DFT results

CoFe (space group #221)
functional: DFT (r2SCAN)
mean density of states in a window of roughly ±0.2 eV centred on E_F: 0.363 states/eV per atom
avg. Fermi velocity v_F: 5.722 10⁵ m/s
spin polarization P close to the Fermi level: -23.65 %
largest local magnetic moment (spin contribution): 3.047 μ_B
lab value: ordered moment = 2.9 μB (for Fe, ordered alloy, neutron diffraction and magnetometer)

AuBi8Sb (space group #21)
functional: DFT (PBEsol)
mean density of states in a window of roughly ±0.2 eV centred on E_F: 0.577 states/eV per atom

C40 VSi2, ε_[11-20] = -2.4%, uniaxial
functional: rSCAN
mean density of states in a window of roughly ±0.2 eV centred on E_F: 0.548 states/eV per atom

TiPtSiGe (space group #31), ε_[100] = +2%, uniaxial
functional: DFT (PBE)
remark: doubtful: the average over energy may be far from the value at the Fermi level itself, and can even change the other way
mean density of states in a window of roughly ±0.2 eV centred on E_F: 0.404 states/eV per atom

La2Mn3AuSi4 (space group #115)
functional: DFT (PBE)
mean density of states in a window of roughly ±0.2 eV centred on E_F: 0.692 states/eV per atom
spin polarization P close to the Fermi level: -19.60 %
largest local magnetic moment (spin contribution): 2.792 μ_B

Ba2TaSnO6 (space group #123)
functional: LAK
mean density of states in a window of roughly ±0.2 eV centred on E_F: 0.058 states/eV per atom

TiSn2Se6 (space group #12)
functional: rev-vdW-DF2
mean density of states in a window of roughly ±0.2 eV centred on E_F: 0.325 states/eV per atom

NbW2Si6 (space group #12)
functional: DFT (r2SCAN)
mean density of states in a window of roughly ±0.2 eV centred on E_F: 0.240 states/eV per atom

SnHgSeTe (space group #160)
functional: DFT (LDA)
remark: doubtful
mean density of states in a window of roughly ±0.2 eV centred on E_F: 0.182 states/eV per atom

ZrW4N5 (space group I4/m), on the lattice of ZrTi4N5
functional: DFT (PBE)
remark: doubtful
mean density of states in a window of roughly ±0.2 eV centred on E_F: 0.345 states/eV per atom

In2ScAlO6 (space group #123), lattice parameters set to Bi2ScAlO6 values
functional: DFT (PBEsol)
mean density of states in a window of roughly ±0.2 eV centred on E_F: 0.399 states/eV per atom

NiGe (space group F-43m)
functional: WC
mean density of states in a window of roughly ±0.2 eV centred on E_F: 0.523 states/eV per atom
avg. Fermi velocity v_F: 7.869 10⁵ m/s

CoAl3 (space group P4/mmm), +2.4% uniaxial strain along [100], other dimensions held
functional: DFT (PBE)
mean density of states in a window of roughly ±0.2 eV centred on E_F: 0.488 states/eV per atom
avg. Fermi velocity v_F: 5.510 10⁵ m/s
strain energy E_s: 5.154 meV atom⁻¹
uniaxial stress σ (positive in tension): 4.512 GPa

Pr2CuO4 (space group #139)
functional: DFT (PBEsol)
mean density of states in a window of roughly ±0.2 eV centred on E_F: 1.935 states/eV per atom
spin polarization P close to the Fermi level: 96.32 %
largest local magnetic moment (spin contribution): 1.688 μ_B
lab value: ordered moment = 0.4 μB (for Cu, neutron diffraction)

Se (space group #51), +1.2% equibiaxial strain in (100)
functional: DFT (LDA)
mean density of states in a window of roughly ±0.2 eV centred on E_F: 0.472 states/eV per atom
strain energy E_s: 1.965 meV atom⁻¹
mean in-plane stress σ_∥ (positive = tensile): 1.333 GPa

Ca3TiCAs2 (space group #187), 1 GPa
functional: DFT (PBE)
remark: not the ground state
mean density of states in a window of roughly ±0.2 eV centred on E_F: 0.560 states/eV per atom
spin polarization P close to the Fermi level: 9.24 %
largest local magnetic moment (spin contribution): 0.557 μ_B

YbReMnSb2 (space group #156), ε_[0001] = +1.5%, uniaxial
functional: DFT (PBE)
remark: 4f moments left out
mean density of states in a window of roughly ±0.2 eV centred on E_F: 0.462 states/eV per atom
spin polarization P close to the Fermi level: 50.56 %
largest local magnetic moment (spin contribution): 2.518 μ_B
strain energy E_s: 0.622 meV atom⁻¹
uniaxial stress σ (positive in tension): 0.806 GPa

ordered Sn1.5Ge2.5C (space group #44)
functional: DFT (PBE)
remark: doubtful: the k-mesh, or the interpolation on it, may be too coarse
mean density of states in a window of roughly ±0.2 eV centred on E_F: 0.164 states/eV per atom

NaHgP (space group #129)
functional: DFT (LDA)
remark: doubtful
mean density of states in a window of roughly ±0.2 eV centred on E_F: 0.092 states/eV per atom

SnSTe (space group #11)
functional: r2SCAN+D3(BJ)-ATM
mean density of states in a window of roughly ±0.2 eV centred on E_F: 0.180 states/eV per atom

LaCu2Si (space group #166)
functional: DFT (PBEsol)
mean density of states in a window of roughly ±0.2 eV centred on E_F: 0.575 states/eV per atom
avg. Fermi velocity v_F: 4.740 10⁵ m/s

MgCu2ZrO4 (space group #187)
functional: AM05
remark: doubtful
mean density of states in a window of roughly ±0.2 eV centred on E_F: 0.465 states/eV per atom

Ta3Ti2C5 (space group #12), ε_[010] = -1.5%, uniaxial
functional: DFT (PBEsol)
mean density of states in a window of roughly ±0.2 eV centred on E_F: 0.299 states/eV per atom
strain energy E_s: 5.661 meV atom⁻¹
uniaxial stress σ (positive in tension): -11.03 GPa

NbW3Mo2 (space group #38)
functional: rSCAN
mean density of states in a window of roughly ±0.2 eV centred on E_F: 0.425 states/eV per atom